When tetragonal MnAuCuGeSe₄ (I4̄) is calculated with LDA (remark: doubtful: it includes the strain energy of another functional's geometry), the ΔH_f is -0.1 eV per atom.
When orthorhombic Ta₂O₅ (Pmmn) is calculated with r2SCAN, the lowest ω_opt(Γ) (< 0 if imaginary) is 26.93 cm⁻¹, the κ_l,avg (300 K) is 12.66 W/(m K) and the average κ_L at 300 K (isotopically pure) is 12.66 W/(m K). In the lab, Ta2O5 (phase not stated) shows a thermal conductivity of 0.12 W/(m K) (cross-plane, 0.5-2.0 um sputtered film on silicon).
When monoclinic CoK₂F₂Br₂ (C2/m) (-1% equibiaxial strain in (001)) is calculated with optB88-vdW (remark: doubtful: the run may have ended in a false, metastable or unconverged electronic or spin state), the maximum spin magnetic moment on a single atom is 2.540 μB.
We ran HSE06 on trigonal ScLiSTe (P3m1) (in the LiLuSTe lattice) and found that its lowest ω_opt(Γ) (< 0 if imaginary) is 109.2 cm⁻¹.
When rhombohedral Al₃PdZr₂ (R3̄m) is calculated with HSE06, the compression modulus is 134 GPa.
When cubic IrNaK₂H₆ (Fm3̄m) is calculated with PET-MAD-S 1.6 (machine-learned potential), the volume is 13 Å³/atom.
We ran r2SCAN on TiTa3V2N6 (R32) (on the lattice of TiTa3Nb2N6) and found that its electrical resistivity at 300 K is 76 μΩ-cm.
We ran MACE-MPA-0 (machine-learned potential) on orthorhombic Sr₂OIBr (Ima2) (-1.5% equibiaxial strain in (100)) and found that its volume is 30 Å³/atom.
When rhombohedral Cd₂YAsO₆ (R3) is calculated with r2SCAN, the electron band mass is 0.30 m_0.
When tetragonal AlBN₂ (P4̄m2) (+0.75% equibiaxial strain in (110)) is calculated with DD-r²SCANH, the calculated direct band gap is 5.167 eV.
When tetragonal SrCl₂ (P4₂/mnm) is calculated with HSE06, the calculated direct band gap is 6.624 eV. In experiments on SrCl2 (Fm-3m), the band gap is 7.5 eV.
We ran PBEsol on tetragonal Ru₂LuP₂ (I4/mmm) and found that its compression modulus is 195 GPa.
We ran PET-OMat-S (machine-learned potential) on orthorhombic Sn₃Co₆Ti₂Zr (Immm) and found that its arithmetic mean of the Voigt and Reuss shear moduli is 86.06 GPa, its Young's modulus (Voigt–Reuss–Hill average) is 216.8 GPa, its highest Gamma-point phonon wavenumber of the calculated cell is 241.3 cm⁻¹, its alloy formation enthalpy from the Fm3̄m parent compounds ZrCo₂Sn and TiCo₂Sn is 9.625 meV atom⁻¹, its Poisson's ratio (Voigt–Reuss–Hill average) is 0.260 and its polycrystalline longitudinal elastic wave velocity v_l is 5.582 km/s.
When NaFeS3 (R-3) (+2% biaxial strain in the (0001) plane) is calculated with WC, the lowest ω_opt(Γ) (< 0 if imaginary) is 59.33 cm⁻¹.
When rhombohedral PbBaF₆ (R3̄m) is calculated with LDA (VWN), the calculated direct band gap is 3.050 eV.
We ran HSE06 on tetragonal InPO₄ (I4₁/amd) and found that its volume is 11 Å³/atom. In experiments on InPO4 (Cmcm), the volume is 11.75 Å³/atom (diffraction).
When CaYAg2Ge2 (P-3m1) is calculated with HSE06, the volume is 22 Å³/atom.
We ran LDA on rhombohedral SnSr₄Te₅ (R3̄m) and found that its volume is 34 Å³/atom.
When tetragonal MoSc₂O₆ (I4̄2m) is calculated with TM, the electron band mass is 2.40 m_0.
We ran r2SCAN on orthorhombic MnSr₂O₃ (Immm) and found that its ΔH_f is -2.7 eV per atom.
When Y2Ga2Se (R-3m) is calculated with HSE06, the calculated E_g is 0.0 eV.
When orthorhombic Cd₂SeTe (Pmm2) is calculated with PBEsol, the volume is 31 Å³/atom.
We ran r2SCAN on tetragonal VCuAu₂Te₄ (P4̄2m) and found that its electron band mass is 1.62 m_0.
When zincblende MgSe (F4̄3m) (+1.2% [001]/[110] shear strain) is calculated with r2SCAN, the calculated direct band gap is 3.299 eV. Experimentally, unstrained MgSe (zincblende, F-43m) has a band gap of 4.0 eV.